Computed values

## Mo2V2S7Se (P3m1)
GGA-PBE results
density of states within about 0.4 eV of the Fermi level: 0.251 states/eV per atom
spin polarisation near the Fermi level: -20.05 %
largest spin moment on one atom: 1.028 μB

## NbSSe (P-6m2), -1.5% uniaxial strain along [0001]
GGA-PBEsol results
remark: doubtful
density of states within about 0.4 eV of the Fermi level: 0.693 states/eV per atom

## RuV2WO10 (Pmn21), +1% biaxial strain in the (001) plane
GGA-PBE results
remark: doubtful: the average over energy may be far from the value at the Fermi level itself, and can even change the other way
density of states within about 0.4 eV of the Fermi level: 0.284 states/eV per atom

## Be5Fe2Al4 (C2/m), +1.2% biaxial strain in the (001) plane
GGA-PBEsol results
density of states within about 0.4 eV of the Fermi level: 0.377 states/eV per atom

## Ti2NbMoS8 (C2/m), -1% biaxial strain in the (100) plane
GGA-PBEsol results
density of states within about 0.4 eV of the Fermi level: 0.478 states/eV per atom
energy relative to the unstrained cell: 1.576 meV/atom
mean in-plane stress, positive in tension: -1.171 GPa

## Al4Zr2C5 (R-3m), -0.75% biaxial strain in the (0001) plane
TPSS results
density of states within about 0.4 eV of the Fermi level: 0.172 states/eV per atom

## CuNi2O4 (Fd-3m)
GGA-PBEsol results
remark: doubtful
density of states within about 0.4 eV of the Fermi level: 0.562 states/eV per atom
spin polarisation near the Fermi level: 33.89 %

## diiron phosphide (Pnma)
vdW-DF-C09 results
density of states within about 0.4 eV of the Fermi level: 0.964 states/eV per atom
spin polarisation near the Fermi level: -4.08 %
largest spin moment on one atom: 1.357 μB
measured: Fe2P (P-62m): ordered moment 1.7 μB (single crystal, for Fe, 77 K, polarized neutron diffraction at liquid-nitrogen temperature)